Q: What does DFT (PBE) give for SrMgVO4 (I4mm) (at 10 GPa)?
A: The volumetric strain is -6.148 %.

Q: What does DFT (PBE) give for SnGeSi3 (R3m) (+2% biaxial strain in the (0001) plane, other dimensions held)?
A: The average DOS within approximately ±0.2 eV of the Fermi level is 0.032 states/eV per atom, the strain energy is 9.422 meV per atom and the average in-plane stress (tensile positive) is 3.000 GPa.

Task: estimate the PET-OMat-S (machine-learned potential) result for ordered W0.375Mo0.625N (P3m1) (+1% biaxial strain in the (0001) plane).
Answer: volume 10.3 Å³ per atom

Task: estimate the MACE-MPA-0+D3(BJ) (machine-learned potential) result for GaAlO3 (R3).
Answer: total energy with respect to the R32 configuration with 71% unlike-atom pairs -2.414 meV per atom

Task: estimate the DFT (r2SCAN) result for Hf4CN3 (I4/mmm) (at 16 GPa).
Answer: volume 11.1 Å³ per atom

Q: What does GFN1-xTB (tight binding) give for Si3CGe2 (P3m1)?
A: The volume is 18.9 Å³ per atom.

Task: estimate the DFT (PBEsol) result for ordered IrGe0.5Si0.5 (P21/m).
Answer: average DOS within approximately ±0.2 eV of the Fermi level 0.507 states/eV per atom

Task: estimate the DFT (PBEsol) result for K2TaNbO6 (P4/mmm) (at 4 GPa) (remark: doubtful).
Answer: reciprocal of the direction-averaged inverse hole effective mass 1.433 m_0

Task: estimate the DFT (PBEsol) result for Cs2In2Br3Cl3 (Fmm2).
Answer: reciprocal of the direction-averaged inverse hole effective mass 0.498 m_0

In the lab, unstrained Bi8Te9 (R-3m) shows a = 4.41, c = 103 Å.
Q: What does r2SCAN+D3(BJ) give for Bi8Te9 (R-3m) (+2% biaxial strain in the (0001) plane)?
A: The a-axis length is 4.501 Å, the unit cell dimension c is 103.2 Å, the ρ_calc is 7.762 g/cm3, the ⟨dNN⟩ is 3.113 Å, the shortest Te–neighbor distance in the first coordination shell is 3.079 Å and the maximum distance from Te to its first-shell neighbors is 3.283 Å.

Q: What does PET-OMAD-S+D3(BJ) (machine-learned potential) give for MoSSe (P-6m2) (+3.6% biaxial strain in the (0001) plane)?
A: The strain energy is 34.56 meV per atom and the average in-plane stress (tensile positive) is 8.422 GPa.

Q: What does DFT (PBE) give for Sc2GeHfO7 (Cm)?
A: The volume is 13.9 Å³ per atom.

When unstrained SrTaNO2 (perovskite, I4/mcm) is measured, the band gap is 2.2 eV.
Task: estimate the DFT (PBEsol) result for perovskite SrTaNO2 (I4/mcm) (+2.4% biaxial strain in the (001) plane).
Answer: computed minimum direct energy gap 0.516 eV

Task: estimate the PBEsol+D3 result for GaAl5N6 (P31m).
Answer: reciprocal of the direction-averaged inverse hole effective mass 0.633 m_0

Q: What does MACE-MPA-0 (machine-learned potential) give for Sn2GeSiO8 (Cmmm) (+3% biaxial strain in the (001) plane)?
A: The volume is 11.1 Å³ per atom.

Task: estimate the DFT (LDA) result for YAgSTe (Pmm2) (+2% biaxial strain in the (001) plane).
Answer: strain energy 5.992 meV per atom and average in-plane stress (tensile positive) 1.990 GPa